DFT results

With MACE-MPA-0+D3(BJ) (machine-learned potential), we obtain for Ba2ZrSnO6 in P4/mmm (+3.6% biaxial strain in the (110) plane) a ΔE vs. the undeformed cell of 32.12 meV per atom and a ⟨σ_∥⟩ (tension positive) of 8.960 GPa.
Calculations on F8PbSr3 in Pm-3m with PBE yield an electron effective mass m* of 1.09 m₀.
With Tersoff (force field), we obtain for GeSi3 in R3m ((0001) plane strained biaxially by +3%) a ΔE vs. the undeformed cell of 22.93 meV per atom and a ⟨σ_∥⟩ (tension positive) of 5.683 GPa.
Calculations on tetragonal GeO2 with HSE06 yield a theoretical band gap of 3.53 eV. Measurements on GeO2 (P42/mnm) find a band gap of 4.68 eV (rutile, 10 K, optical absorption).
With PBE, we obtain for C2TaV in P4/mmm (at a pressure of 5 GPa) a near-Fermi-level density of states (DOS, window half-width ≈ 0.2 eV) of 0.478 states/eV per atom and an average Fermi velocity of 5.440 10⁵ m/s.
With PBE+D3(BJ), we obtain for ZrVS2Se2 in Pm (+2% uniaxial strain along [001]) a net magnetic moment μ of 0.18 μ_B/atom.
With PET-MAD-S 1.6 (machine-learned potential), we obtain for Nb4W3Mo in Pm a Hill-averaged shear modulus G_H of 63.43 GPa, a Young's modulus (Voigt–Reuss–Hill average) of 168.5 GPa, a Poisson's ratio from the Hill-averaged bulk and shear moduli of 0.328, a polycrystalline longitudinal sound velocity of 4.458 km s⁻¹, a polycrystalline transverse sound velocity of 2.254 km s⁻¹ and an elastic-constant Debye temperature T_D of 292.9 K.
With PBEsol, we obtain for BiKS2 in Imma a ΔE vs. R-3m order of 133.8 meV per atom.
Calculations on BiF5 in I4/m with PBE+D3(BJ) yield a c-axis lattice parameter of 4.338 angstrom, a mass density of 5.388 g/cc and an average distance from each atom to its closest neighbor of 2.027 angstrom. In the lab, it shows a = 6.565, c = 4.23 Å (tetragonal) and a density of 5.55 g/cm³ (298 K).
With SevenNet-l3i5 (machine-learned potential), we obtain for GaN4Y3 in P-43m an average volume per atom of 16.8 Å^3/atom.
With PBE, we obtain for B3FeTa in Cmcm a maximum site-projected spin moment of 0.610 μ_B.
Calculations on Mo2W3 in C2/m ((001) plane strained biaxially by +1.6%) with LAK yield a theoretical band gap of 0.00 eV.
With r2SCAN, we obtain for Al5InN6 in P3m1 (in the InGa5N6 lattice) an electron effective mass m* of 0.34 m₀.
Calculations on orthorhombic SiSr2 ((010) plane strained biaxially by +1.5%) with PBE yield a theoretical band gap of 0.33 eV.
With PBEsol, we obtain for AsIn4P3 in R-3m ((10-10) plane strained biaxially by -2.4%) a lattice strain perpendicular to the (10-10) planes of 2.306 %.
With r2SCAN, we obtain for AlBN2 in P3m1 (+3% (0001) biaxial strain, out-of-plane dimension fixed) (remark: doubtful) an electron effective mass m* of 0.92 m₀.
Calculations on Ga3In2P5 in R3m with LDA yield a theoretical direct band gap of 0.716 eV. Measurements on Ga0.6In0.4P (alloy, F-43m) find an optical gap of 1.85 eV (continuous film 3-3.5 nm thick on GaP(111), ion-implanted and annealed, light absorption edge extrapolation).
With rev-vdW-DF2, we obtain for SnGeSeTe in Pmn21 (+1.5% biaxial strain in the (010) plane) an electron effective mass m* of 0.23 m₀.
With PBE, we obtain for AlCMn3 in Pm-3m a near-Fermi-level density of states (DOS, window half-width ≈ 0.2 eV) of 0.766 states/eV per atom, a spin polarization around the Fermi energy of -42.11 %, a maximum site-projected spin moment of 1.352 μ_B, an isotropically averaged Drude plasma energy of 3.378 eV and a ρ × λ (directional average) of 11.65 10⁻¹⁶ Ω m². Experimentally, AlCMn3 (Pm-3m) has an ordered moment of 1.25 μB (perovskite type, for Mn).
Calculations on Co in Fm-3m with PBEsol yield a near-Fermi-level density of states (DOS, window half-width ≈ 0.2 eV) of 1.138 states/eV per atom, an average Fermi velocity of 3.769 10⁵ m/s, a spin polarization around the Fermi energy of -74.11 %, a Hill-averaged shear modulus G_H of 115.0 GPa, a Young's modulus (Voigt–Reuss–Hill average) of 297.6 GPa and an elastic constant C11 of 332.1 GPa. Measurements on it find a Young's modulus of 199.7 GPa (β (fcc), 298 K) and a C11 of 225 GPa (298 K). Measurements on Co (P63/mmc) find a shear modulus of 76.532 GPa.
Calculations on Ga2AlBAs4 in Pm with PBEsol0 yield a theoretical direct band gap of 2.003 eV.
With LDA, we obtain for TiSn3S2Se6 in P3m1 (at 3 GPa) an average volume per atom of 21.9 Å^3/atom.
Calculations on MoSe8TaW2 in P-6m2 with LDA yield a near-Fermi-level density of states (DOS, window half-width ≈ 0.4 eV) of 0.203 states/eV per atom.
With SevenNet-0 (machine-learned potential), we obtain for Co3Fe2Pd3 in R-3m an average volume per atom of 13.0 Å^3/atom.